DFT results

SrZrN<sub>2</sub> (R-3m, no. 166), +3.6% biaxial strain in the (0001) plane; hybrid DFT (HSE06); computed bandgap energy: 1.3 eV
Ge5C (I-4m2); hybrid DFT (HSE06); computed bandgap energy: 0.0 eV
CdSnAsSb (R3m, no. 160), +1.5% uniaxial strain along [0001]; hybrid DFT (HSE06); computed bandgap energy: 0.0 eV
Sc<sub>2</sub>B (P-3m1, no. 164); HISS; computed bandgap energy: 0.0 eV
Mo<sub>5</sub>W<sub>3</sub> (Cmmm, no. 65); HSEsol; computed bandgap energy: 0.0 eV
Sr<sub>2</sub>PbO<sub>4</sub> (P2<sub>1</sub>/m, no. 11), at 4 GPa; GW (G0W0 from r²SCAN); computed bandgap energy: 3.3 eV [observed: Sr2PbO4 (orthorhombic Pbam) at ambient pressure: band gap 1.75 eV (powder, 300 K, UV-Vis diffuse reflectance)]
InF (P4/nmm, no. 129); HSE12s; computed bandgap energy: 1.6 eV
TaNbPt<sub>2</sub>Pd<sub>8</sub> (C2/m, no. 12), +3% uniaxial strain along [100]; HSEsol+SOC; computed bandgap energy: 0.0 eV